{"compound": "Hg2PoTe", "space_group": "P4/mmm", "system": "+1% uniaxial strain along [110]", "method": "MS-B86bl", "density of states within about 0.2 eV of the Fermi level [states/eV per atom]": 0.582, "mean Fermi velocity [10⁵ m/s]": 8.379, "energy relative to the unstrained cell [meV/atom]": 0.794, "uniaxial stress, positive in tension [GPa]": 0.815}
{"compound": "ZnInGaSe2Te2", "space_group": "No. 5", "method": "HSE06", "remark": "doubtful", "mean electron effective mass [m_e]": 0.22}
{"compound": "Cd2Sn2SSeTe2", "space_group": "R3m", "method": "PBEsol", "density [g/cm³]": 6.647, "mean distance to the nearest neighbour [Å]": 2.909, "lattice constant a [Å]": 4.199, "lattice constant c [Å]": 40.66, "mean distance from the Cd site to its 6 nearest neighbours [Å]": 2.909}
{"compound": "Y2RePt3Si4", "space_group": "No. 115", "method": "r2SCAN+rVV10", "formation energy [eV/atom]": -1.05}
{"compound": "GaAlSe2", "space_group": "P-6m2", "system": "-1% biaxial strain in the (0001) plane", "method": "rev-vdW-DF2", "volume [Å³/atom]": 24.7}
{"compound": "TaRuCo2", "space_group": "No. 139", "method": "PBEsol", "volume [Å³/atom]": 12.5}
{"compound": "LiSc2BiO6", "space_group": "No. 146", "system": "biaxially strained by -0.75% in the (0001) plane", "method": "HISS", "computed smallest direct gap [eV]": 4.839, "hole mass (harmonic mean over directions) [m_e]": 1.846}
{"compound": "C4H7BrClNS2", "space_group": "No. 9", "method": "PBEsol", "formation energy [eV/atom]": -0.16}
{"compound": "NaBaVF6", "space_group": "P312", "system": "+1% biaxial strain in the (0001) plane, other dimensions held", "method": "LDA", "net magnetic moment [μB/atom]": 0.22}
{"compound": "pyrite-type GeN2", "space_group": "No. 205", "system": "biaxially strained by +1% in the (001) plane", "method": "HSE06", "computed band gap [eV]": 3.65}
{"compound": "Y4AsP2Sb", "space_group": "No. 10", "method": "MACE-MPA-0 (machine-learned potential)", "volume [Å³/atom]": 25.0}
{"compound": "FeAu", "space_group": "No. 166", "system": "ferromagnetic order", "method": "r2SCAN", "computed band gap [eV]": 0.00}
{"compound": "MnPdP", "space_group": "No. 59", "system": "up-down-up-down spin configuration", "method": "LDA+SOC", "remark": "doubtful: it includes the strain energy of another functional's geometry", "energy relative to the parallel start [meV per Mn atom]": 137.7}
{"compound": "Ta6GaSi", "space_group": "No. 187", "method": "WC", "density of states within about 0.2 eV of the Fermi level [states/eV per atom]": 1.260}
{"compound": "Pr2Fe2O3Se2", "space_group": "No. 139", "method": "LDA (VWN)", "net magnetic moment [μB/atom]": 1.12}
{"compound": "Ag2SnS2Te", "space_group": "Imm2", "method": "PBEsol+D3(BJ)-ATM", "formation energy [eV/atom]": -0.19}
{"compound": "NiAs-type CrS", "space_group": "No. 194", "system": "same cell size and shape as TiS", "method": "r2SCAN", "elastic constant C12 [GPa]": -1.80, "elastic constant C13 [GPa]": -26.92, "elastic constant C33 [GPa]": 98.03, "elastic constant C44 [GPa]": 45.12, "largest spin moment on one atom [μB]": 3.364, "longitudinal speed of sound in a polycrystal [km/s]": 4.476, "measured": "unstrained CrS (C2/c): ordered moment 3.4 μB (for Cr, 77 K)"}
{"compound": "beta-TiIr", "space_group": "No. 221", "system": "8 GPa", "method": "PBEsol", "density of states within about 0.2 eV of the Fermi level [states/eV per atom]": 1.651}
{"compound": "SrAg3Al2", "space_group": "P6/mmm", "system": "-1.5% uniaxial strain along [0001]", "method": "r2SCAN", "volume [Å³/atom]": 20.6}
{"compound": "UO2Br", "space_group": "Cmcm", "method": "B3PW91", "remark": "doubtful", "computed band gap [eV]": 2.56}
{"compound": "Rh5Pt", "space_group": "No. 123", "method": "HSE03", "density of states within about 0.4 eV of the Fermi level [states/eV per atom]": 1.064}
{"compound": "BaCdSbF", "space_group": "P4/nmm", "method": "SevenNet-0 (machine-learned potential)", "volume [Å³/atom]": 26.6, "measured": "volume 25.53 Å³/atom (200 K, diffraction)"}
{"compound": "Sr3Mg3In2Ga", "space_group": "No. 189", "method": "r2SCAN+SOC", "volume [Å³/atom]": 29.6}
{"compound": "ZrMn2Ga3", "space_group": "No. 123", "method": "MACE-MPA-0 (machine-learned potential)", "remark": "doubtful: it relaxed to a cell whose proportions differ from the given one's by over 8%", "formation energy [eV/atom]": -0.29}
{"compound": "hexagonal Ti3Sn", "method": "r2SCAN", "formation energy [eV/atom]": -0.33}
{"compound": "ZrB12", "space_group": "No. 225", "method": "PBEsol", "formation energy [eV/atom]": -0.23}
{"compound": "Fe7Ga", "space_group": "No. 139", "method": "MACE-MPA-0 (machine-learned potential)", "bulk modulus [GPa]": 182}
{"compound": "Zr4PtCu", "space_group": "No. 97", "method": "BEEF-vdW", "formation energy [eV/atom]": -0.43}
{"compound": "NiAs-type BaO", "system": "biaxially strained by -1% in the (10-10) plane", "method": "HLE16", "hole mass (harmonic mean over directions) [m_e]": 1.165}
{"compound": "V4CoNi4", "space_group": "No. 139", "method": "PBEsol", "density of states within about 0.2 eV of the Fermi level [states/eV per atom]": 1.381}
{"compound": "Ni8Al2P", "space_group": "No. 71", "method": "r2SCAN", "volume [Å³/atom]": 11.2}
{"compound": "C30H20OTe", "space_group": "No. 2", "method": "HSE06+D3(BJ)", "computed smallest direct gap [eV]": 2.006, "hole mass (harmonic mean over directions) [m_e]": 3.065}